r²SCAN0 predicts that geikielite (MgTiO3) in R-3 (remark: of the electrons alone, at long wavelengths) has a refractive index of 1.98 and a birefringence of 0.217. Measurements on it find a refractive index of 2.19 (geikielite (hexagonal), mean index).
G0W0@r²SCAN, plus r²SCAN's shift by spin-orbit coupling predicts that thallium tantalum sulfide (TlTaS3) in Pnma, #62 (at the r²SCAN equilibrium geometry) has a calculated band gap of 1.31 eV. As measured, it has an optical gap of 0.78 eV (at an unstated temperature).
DFT-r2SCAN predicts that B2 TiRu has a lattice constant a of 3.072 Å. Experiment gives TiRu (Pm-3m) a = 3.067 Å (B2).
SCAN gives C14 TiMn2 (remark: in its own antiferromagnetic order) a magnetic moment of 0.00 μB/atom.
BLYP gives orthorhombic silver chromate (remark: it relaxed far from the starting structure) a volume of 15.7 Å³/atom. Experimentally, it has a volume of 13.99 Å³/atom (diffraction).
AM05 gives chalcopyrite CuAlS2 in I-42d a calculated least direct gap of 1.81 eV. When it is measured, the band gap is 3.49 eV (300 K, optical).
r²SCAN+rVV10 gives Eu9MgB20O41S2 in P63/m, #176 a formation energy of -2.92 eV/atom.
DFT-PBEsol predicts that thallium arsenic selenide (Tl3AsSe3) in R3m, #160 has a volume of 27.8 Å³/atom. When Tl3AsSe3 (R3m) is measured, the volume is 28.50 Å³/atom (diffraction).
vdW-DF-cx gives AlB2-type scandium diboride in P6/mmm, #191 an isotropic shear modulus of 200 GPa, an isotropic Young's modulus of 448 GPa, an isotropic Poisson's ratio of 0.119, an elastic constant C11 of 503 GPa, an elastic constant C12 of 48.8 GPa and an elastic constant C13 of 71.6 GPa. When it is measured, the Young's modulus is 480 GPa (experiment quoted from Levchenko et al.).
r²SCAN+rVV10 gives spinel LiTi2O4 in Fd-3m, #227 a spin moment of Ti of 0.20 μB.
PBE0 predicts that Na2ZnGe2S6 in Cc has a lattice constant a of 7.412 Å, a lattice constant b of 12.480 Å, a lattice constant c of 11.675 Å and a cell angle β of 102.59 degrees.
SCAN gives platinum diselenide (PtSe2) in P-3m1, #164 a lattice constant a of 3.697 Å and a lattice constant c of 5.797 Å. Measurements on PtSe2 (P-3m1) find a = 3.728, c = 5.081 Å (1T).
B3LYP gives calcium hexaboride (CaB6) in Pm-3m, #221 an elastic constant C33 of 446 GPa, an elastic constant C44 of 45.6 GPa and an elastic constant C66 of 45.6 GPa.
r²SCAN+D4 predicts that CsIO3 in R3m has a formation energy of -1.05 eV/atom. Experiment gives CsIO3 (phase not stated) a formation enthalpy of -525.9 kJ/mol (298 K).
optB88-vdW gives TmPt2 in Fd-3m a lattice constant a of 7.640 Å. As measured, it has a = 7.556 Å (MgCu2 type (C15)).
DFT-HSE06 gives LaB6 in Pm-3m (on the r2SCAN structure) a calculated band gap of 0.00 eV.